Simulation summary

Task: estimate the GGA-PBEsol result for rock-salt KBr.
Answer: cell volume per atom 35.1 Å^3/atom
Measurements on it find a volume of 35.94 Å³/atom (diffraction).

Q: What does PET-OMat-S (machine-learned potential) give for orthorhombic intermetallic FeAuGa$_2$ (Pmma, orthorhombic)?
A: The cell volume per atom is 15.4 Å^3/atom.

Q: What does HSE12+SOC give for Ba2AgIrS4 (Amm2) (2 + 2 superlattice)?
A: The cell volume per atom is 25.9 Å^3/atom.

Q: What does GGA-PBEsol give for tetragonal BaAg$_2$SbAs (I4mm, tetragonal) ((1,1) superlattice)?
A: The cell volume per atom is 24.5 Å^3/atom.

Q: What does PET-OMat-S (machine-learned potential) give for orthorhombic Mn$_2$FeIr$_2$CoAlGa (Pmm2, orthorhombic) ((1,1) superlattice)?
A: The cell volume per atom is 12.8 Å^3/atom.

Q: What does r²SCAN give for tetragonal MgAl$_2$Se$_2$S$_2$ (P$\bar{4}$, tetragonal) ((2,2) superlattice)?
A: The cell volume per atom is 23.7 Å^3/atom.

Q: What does r²SCAN+D3(BJ) give for Al2SeSCl2 (Pm)?
A: The cell volume per atom is 24.4 Å^3/atom.

Q: What does AM05 give for phi-AgIn2 (I4/mcm)?
A: The cell volume per atom is 22.0 Å^3/atom.
When it is measured, the volume is 22.17 Å³/atom (diffraction).

Task: estimate the r²SCAN result for cubic intermetallic LiMgYAg (F$\bar{4}$3m, cubic) ((1,1) superlattice).
Answer: cell volume per atom 22.0 Å^3/atom

Q: What does HSE06 give for cubic Mo (Im$\bar{3}$m, cubic)?
A: The cell volume per atom is 15.4 Å^3/atom.
Measurements on it find a volume of 15.57 Å³/atom (diffraction).

Q: What does GGA-PBEsol give for Ca2CdZnSe2S2 (Pmm2) (1 + 1 superlattice)?
A: The cell volume per atom is 27.6 Å^3/atom.

Q: What does rev-vdW-DF2 give for hexagonal MnCrS$_4$ (manganese chromium sulfide) (P$\bar{6}$m2, hexagonal) ((1,1) superlattice)?
A: The cell volume per atom is 16.1 Å^3/atom.

Task: estimate the HSE06 result for tetragonal intermetallic GdYIn$_2$Al$_4$ (P4/mmm, tetragonal) ((2,2) superlattice).
Answer: cell volume per atom 21.1 Å^3/atom

Task: estimate the PET-OMAD-S (machine-learned potential) result for monoclinic intermetallic Y$_2$AuPb (P2$_1$/m, monoclinic).
Answer: cell volume per atom 25.7 Å^3/atom

Task: estimate the r²SCAN result for monoclinic Cd$_2$Ti$_4$SiC (P2/m, monoclinic) ((1,1) superlattice).
Answer: cell volume per atom 17.1 Å^3/atom

Q: What does r²SCAN give for hexagonal intermetallic NbMoRu$_2$Co$_2$ (P$\bar{6}$m2, hexagonal) ((1,1) superlattice)?
A: The cell volume per atom is 13.3 Å^3/atom.

Q: What does r²SCAN give for cubic intermetallic MnRhCoAl (F$\bar{4}$3m, cubic)?
A: The cell volume per atom is 12.6 Å^3/atom.

Q: What does r²SCAN give for monoclinic Ba$_2$BiSbO$_6$ (Cm, monoclinic) ((2,2) superlattice)?
A: The cell volume per atom is 15.9 Å^3/atom.
When Ba2BiSbO6 (R-3) is measured, the volume is 15.66 Å³/atom (diffraction).

Task: estimate the HSEsol result for trigonal ordered TiMg$_{0.5}$Zn$_{0.5}$Ga (P$\bar{3}$m1, trigonal) ((2,2) superlattice).
Answer: cell volume per atom 15.6 Å^3/atom

Q: What does r²SCAN give for tetragonal Nb$_6$GeSb (P$\bar{4}$m2, tetragonal) ((2,2) superlattice)?
A: The cell volume per atom is 17.7 Å^3/atom.

Task: estimate the PET-MAD-S 1.6 (machine-learned potential) result for orthorhombic Sn$_4$SPoTe$_2$ (Fmm2, orthorhombic).
Answer: cell volume per atom 32.8 Å^3/atom

Task: estimate the r²SCAN result for hexagonal intermetallic Sr$_4$Pt$_2$AuZn (P$\bar{6}$m2, hexagonal).
Answer: cell volume per atom 34.5 Å^3/atom

Task: estimate the r²SCAN result for Ti2SiGe (Pmc21) (1 + 1 superlattice).
Answer: cell volume per atom 15.3 Å^3/atom

Q: What does HSE06 give for rhombohedral intermetallic Sc$_4$Cu$_2$ZnAl (R$\bar{3}$m, rhombohedral)?
A: The cell volume per atom is 18.4 Å^3/atom.